Calculated properties

MACE-MPA-0 (machine-learned potential) gives monoclinic Sc$_{2}$GeSe$_{4}$ in C2/m an energy of formation of -1.26 eV/atom. DFT (r2SCAN) gives hexagonal CaCdOS in P6$_{3}$mc (ε_[0001] = +1%, uniaxial) a mean electron mass of 0.29 m_e. HSEsol gives trigonal WHfSSe$_{2}$Te in P3m1 a calculated band gap of 0.00 eV. vdW-DF-cx predicts that alpha-O (pressure: 4.5 GPa) has a largest spin moment on one atom of 0.808 μB. DFT (PBEsol) predicts that MgTi3Ir4 in R-3m (remark: without LO-TO splitting) has a top optical phonon of 337 cm-1. DFT (PBEsol) gives monoclinic ordered Hf$_{0.5}$Zr$_{0.5}$Ta$_{2}$MoC$_{3}$ in Pm ((010) in-plane biaxial strain of +1.5%, no out-of-plane cell relaxation) a density of states within about 0.4 eV of the Fermi level of 0.335 states/eV per atom, an energy relative to the unstrained cell of 11.17 meV/atom and a mean in-plane stress, positive in tension of 9.496 GPa. DFT (r2SCAN) gives cubic Zr$_{7}$AlN$_{2}$ in Fm$\bar{3}$m a density of 6.245 g/cm³, a mean distance to the nearest neighbour of 2.446 Å, a lattice constant a of 9.036 Å and a mean distance from the Zr site to its first shell of neighbours of 2.727 Å. DFT (PBEsol) gives monoclinic Co$_{3}$Au$_{3}$In$_{2}$ in Pm a density of states within about 0.4 eV of the Fermi level of 1.008 states/eV per atom and a largest spin moment on one atom of 1.522 μB. r2SCAN+rVV10 predicts that orthorhombic V$_{5}$AlC$_{2}$ in Immm has a density of states within about 0.2 eV of the Fermi level of 0.483 states/eV per atom. DFT (LDA) gives orthorhombic CN in Pnnm (pressure: 4 GPa) a volume of 6.1 Å³/atom. SCAN0 predicts that La3AsS3 in P21/m (+1.6% uniaxial strain along [001]) has a calculated smallest direct gap of 1.744 eV. r2SCAN+D3(BJ) predicts that trigonal Bi$_{4}$As$_{2}$Se$_{3}$ in P$\bar{3}$m1 (ε_[1$\bar{1}$00] = -1.5%, uniaxial) has a volume of 27.8 Å³/atom. hybrid DFT (HSE06) predicts that tetragonal Gd$_{4}$BiSbN$_{4}$ in P4/mmm has a density of states within about 0.2 eV of the Fermi level of 0.324 states/eV per atom, a spin polarisation near the Fermi level of 53.13 % and a largest spin moment on one atom of 6.922 μB. hybrid DFT (HSE06) predicts that orthorhombic ordered Ba$_{0.5}$Ca$_{0.5}$Pb$_{2}$ in Pnma has a density of states within about 0.4 eV of the Fermi level of 0.409 states/eV per atom. hybrid DFT (HSE06) predicts that hexagonal PuIr$_{3}$B$_{2}$ in P6/mmm (ε$_{biax}$ = +2.4% in the (0001) plane) has a calculated band gap of 0.00 eV. r2SCAN+SOC gives triclinic ordered RbInAs$_{0.75}$P$_{0.25}$ in P1 (constrained to the K$_{4}$In$_{4}$As$_{3}$P lattice) a hole mass (harmonic mean over directions) of 1.131 m_e. DFT (r2SCAN) predicts that SnMg2F6 in P-62m has a hole mass (harmonic mean over directions) of 3.021 m_e. PET-OMat-S (machine-learned potential) gives monoclinic NiFe$_{8}$Pt$_{3}$ in P2/m a bulk modulus of 137 GPa. AM05 gives hexagonal Cr$_{4}$AlN$_{3}$ in P6$_{3}$/mmc a density of states within about 0.4 eV of the Fermi level of 0.812 states/eV per atom, a spin polarisation near the Fermi level of 48.88 % and a largest spin moment on one atom of 2.357 μB. MACE-MPA-0 (machine-learned potential) gives tetragonal Ni$_{5}$GaP in P4/mmm a volume of 11.7 Å³/atom. TM predicts that orthorhombic Ca$_{2}$CdO$_{3}$ in Immm has a calculated band gap of 2.12 eV. DFT (LDA) predicts that orthorhombic In$_{3}$As$_{2}$Sb in Immm has a density of states within about 0.2 eV of the Fermi level of 0.528 states/eV per atom. SOGGA gives orthorhombic La$_{3}$LuPt$_{4}$Sn$_{2}$ in Amm2 (remark: doubtful: it includes the strain energy of another functional's geometry) an energy of formation of -1.05 eV/atom. B3PW91 gives hexagonal HfS$_{2}$ in P$\bar{6}$m2 a calculated band gap of 1.45 eV. As measured, HfS2 (1T, CdI2-type, P-3m1) has a band gap of 1.99 eV (300 K, optical absorption). HSE12s gives monoclinic Y$_{5}$ScNi$_{2}$Zn$_{4}$ in C2/m a volume of 21.2 Å³/atom. r2SCAN0 gives monoclinic CuGeF$_{4}$ in C2/c (pressure: 9 GPa) a net moment of 0.17 μB/atom. SevenNet-0 (machine-learned potential) predicts that monoclinic Nb$_{2}$InO$_{6}$ in C2/m (pressure: 16 GPa) has a volume of 11.9 Å³/atom. r2SCAN+SOC gives tetragonal Zr$_{3}$Ta$_{3}$In$_{2}$ in I4mm a volume of 20.6 Å³/atom. GW (G0W0@r2SCAN) predicts that tetragonal ordered PbHf$_{0.5}$Ti$_{0.5}$O$_{3}$ in P4/mmm has a calculated smallest direct gap of 3.052 eV. r2SCAN+rVV10 gives triclinic ordered NiBr$_{0.5}$Cl$_{1.5}$ in P$\bar{1}$ (P$\bar{1}$ configuration, 43% heteroatomic pairs) a volume of 21.1 Å³/atom. HSEsol predicts that trigonal Zr$_{2}$TiS$_{2}$Se$_{4}$ in P3m1 ((0001) in-plane biaxial strain of +2%, no out-of-plane cell relaxation) has a calculated band gap of 0.76 eV. DFT (PBEsol) gives orthorhombic ordered Sr$_{0.5}$Ca$_{0.5}$TiO$_{3}$ in Pmn2$_{1}$ a volume of 11.5 Å³/atom.